First-principles data

When rock-salt TaC [Fm-3m] is calculated with PBE, the V/N is 11.2 Å³ per atom. When it is measured, the volume is 11.04 Å³/atom (diffraction).
When Cu₂Ag₅In₃ [Pm] (under 6 GPa pressure) is calculated with PBE+D3, the average DOS within approximately ±0.2 eV of the Fermi level is 0.310 states/eV per atom.
We ran PBE on disilicon dinitride oxide (Si₂N₂O) [Cmc2₁] and found that its direction-averaged optical dielectric constant is 3.362 and its orientationally averaged refractive index in the long-wavelength limit is 1.833. In the lab, Si2N2O (Cmc21) shows a refractive index of 1.74 (at 589 nm, least principal value).
When Co2FeSi [Fm-3m] is calculated with RPBE, the net spin moment is 1.37 μ_B/atom. As measured, Co2FeSi (Fm-3m) has a saturation moment per atom of 1.492 μB (L2_1 Heusler, 5 K, SQUID magnetometry).
We ran PBE on Cd₃ZnS₄ [Pm] (-1% (001) biaxial strain) and found that its directionally averaged hole effective mass (harmonic mean) is 0.338 m0.
We ran PET-OMat-S (machine-learned potential) on vanadium dioxide (VO₂) [Pnma] (remark: doubtful: it relaxed to a cell whose proportions differ from the given one's by over 8%) and found that its V/N is 16.6 Å³ per atom. Measurements on VO2 (P21/c) find a volume of 9.79 Å³/atom (diffraction).
When TiNbRu₄Al₂ [P4/mmm] (-1% (001) biaxial strain) is calculated with PBEsol, the theoretical energy band gap is 0.00 eV.
When Ca4Bi2PN [Amm2] is calculated with r2SCAN, the V/N is 26.5 Å³ per atom.
When cobalt monogermanide (CoGe) [F-43m] is calculated with SevenNet-l3i5 (machine-learned potential), the relative energy E_rel (reference: P213 structure) is 641.1 meV atom⁻¹.
When Pd₃Cd₃P₂ [Pm] is calculated with PBE, the DOS(EF) is 0.476 states/eV per atom.
We ran PET-OMat-S (machine-learned potential) on SnMoS₃Se [P3m1] (remark: doubtful: it includes the strain energy of another functional's geometry) and found that its E_form is -0.33 eV atom⁻¹.
We ran PBEsol on Ga2AlAs3 [I-4m2] and found that its lowest zone-center optical phonon frequency (negative if imaginary) is 69.25 1/cm.
When Ga₅BAs₆ [P3m1] is calculated with r2SCAN, the V/N is 21.3 Å³ per atom.
When GaAlP₂ [R3m] is calculated with PBEsol, the V/N is 20.5 Å³ per atom.
When HfSnO₄ [Cmmm] (+1% (001) biaxial strain) is calculated with PET-OMat-S (machine-learned potential), the V/N is 12.9 Å³ per atom.
When tetragonal YOCl [P4/nmm] (+4.5% biaxial strain in the (110) plane) is calculated with rSCAN, the theoretical energy band gap is 5.17 eV.
We ran WC on zinc(II) oxide (ZnO) [F-43m] (-4.5% (110) biaxial strain) and found that its strain energy is 30.46 meV atom⁻¹ and its average in-plane normal stress (+ tensile, − compressive) is -8.774 GPa.
When SnGe₃O₈ [P3m1] is calculated with revPBE+D3(BJ) (remark: doubtful: it includes the strain energy of another functional's geometry), the E_form is -1.00 eV atom⁻¹.
We ran revPBE on MoSiC₂ [P3m1] (12% unlike-species pairs, P3m1 ordering) (remark: doubtful: it includes the strain energy of another functional's geometry) and found that its E − E(P3m1 order, 25% unlike pairs) is -20.18 meV atom⁻¹.
We ran PET-OMat-S (machine-learned potential) on ZnY2SnS6 [P-6m2] and found that its E_form is -1.12 eV atom⁻¹.
When mercuric sulfide (HgS) [P6₃mc] (under biaxial strain of -1.5% in the (10-10) plane, other dimensions fixed) is calculated with Stillinger-Weber (force field), the strain energy is 5.592 meV atom⁻¹ and the average in-plane normal stress (+ tensile, − compressive) is -2.434 GPa.
When Rb2Cs2PCl [R-3m] is calculated with PET-MAD-S 1.6 (machine-learned potential), the V/N is 45.8 Å³ per atom.
When FeNi2 [I4/mmm] (+0.8% biaxial strain in the (001) plane) is calculated with PBEsol, the average DOS within approximately ±0.2 eV of the Fermi level is 0.808 states/eV per atom, the mean Fermi velocity ⟨vF⟩ is 3.684 10⁵ m/s, the spin polarization ratio near the Fermi energy is -50.81 %, the maximum site-projected spin moment is 2.564 μB, the strain energy is 0.930 meV atom⁻¹ and the average in-plane normal stress (+ tensile, − compressive) is 2.030 GPa.
We ran PBE on Na₂ZnTaO₄ [P-6m2] and found that its V/N is 14.4 Å³ per atom.
We ran HSE06 on a 2D form of Sb₂O₂ClBr and found that its E_vac − E_CBM is 4.60 eV.
We ran SCAN on KYHf₂Te₆ [Amm2] and found that its average DOS within approximately ±0.2 eV of the Fermi level is 0.138 states/eV per atom.
When InTaC₂ [P6₃mc] is calculated with PET-OMat-S+D3(BJ) (machine-learned potential), the elastic stiffness constant C44 is 31.51 GPa, the νH is 0.366, the polycrystalline P-wave velocity is 4.901 km/s, the transverse elastic wave velocity in the polycrystal is 2.251 km/s and the Debye temperature (elastic) is 304.4 K.
When Ho₈FeRh₄B₁₂ [C2/m] is calculated with PBE, the a-axis length is 27.98 angstrom, the b-axis length is 3.604 angstrom, the c is 7.221 angstrom and the conventional-cell β is 103.9 deg.
We ran PET-OMat-S (machine-learned potential) on TaRhCo₂ [P4/mmm] and found that its V/N is 13.0 Å³ per atom.
We ran PBE on a sheet of HfPt2SSe5 (-2% uniaxial strain along a shortest lattice vector) and found that its strain energy is 3.779 meV atom⁻¹ and its uniaxial membrane stress (negative in compression) is -1.489 N/m.
When H₃AlS₃ [P2₁2₁2₁] is calculated with PBE, the theoretical energy band gap is 2.71 eV.
When ZrSi₂O₆ [C2] is calculated with PBEsol, the V/N is 15.7 Å³ per atom.